Simulation summary

Q: What does rev-vdW-DF2 give for HfRh3 in Pm-3m?
A: The V/N is 15 Å3/atom.
In the lab, it shows a volume of 14.96 Å³/atom (diffraction).

Task: estimate the SevenNet-0 (machine-learned potential) result for Ni$_2$CuSn in R3m, #160 (biaxially strained by +2% in the (0001) plane).
Answer: V/N 14 Å3/atom
As measured, unstrained Ni2CuSn (Fm-3m) has a volume of 13.05 Å³/atom (diffraction).

Task: estimate the PBE result for Ta$_2$NbMo$_2$C$_5$ in I4/mmm, #139 (biaxially strained by -3% in the (001) plane).
Answer: ε$_{zz}$ (z normal to the (001) plane) 1.307 %

Task: estimate the AM05 result for Pd$_3$Ni$_4$Ge$_4$Si in I4mm, #107 (biaxially strained by +2% in the (001) plane, cell otherwise fixed).
Answer: density of states within about 0.4 eV of the Fermi energy 0.448 states/eV per atom

Q: What does RPBE give for Na$_2$TaNbO$_6$ in P4/m, #83 (remark: doubtful: it includes the strain energy of another functional's geometry)?
A: The formation energy is -2.4 eV per atom.

Q: What does RPBE give for SnGe3 in P-3m1 (-1.6% biaxial strain in the (0001) plane)?
A: The computed bandgap energy is 0.0 eV.

Q: What does PBE+D3(BJ) give for MoVS$_4$ in P-6m2, #187 (biaxially strained by -3.6% in the (0001) plane)?
A: The V/N is 16 Å3/atom.

Q: What does r2SCAN give for MgZn$_4$O$_5$ in Imm2, #44?
A: The longest O bond length in the first coordination shell is 1.980 angstrom.

Q: What does PET-MAD-S 1.6 (machine-learned potential) give for TiNb$_2$TaSi$_4$ in Pmm2, #25 (remark: without LO-TO splitting)?
A: The highest phonon wavenumber at q = 0 (without LO–TO splitting) is 419 cm-1.

Task: estimate the PBE result for hcp Cu.
Answer: V/N 12 Å3/atom
In experiments on Cu (Fm-3m), the volume is 11.81 Å³/atom (diffraction).

Task: estimate the Stillinger-Weber (force field) result for Zn$_2$SeTe in P3m1, #156 (at 8 GPa).
Answer: V/N 24 Å3/atom

Q: What does PBEsol give for HfSnO$_4$ in P2$_1$/c, #14?
A: The formation energy is -2.7 eV per atom.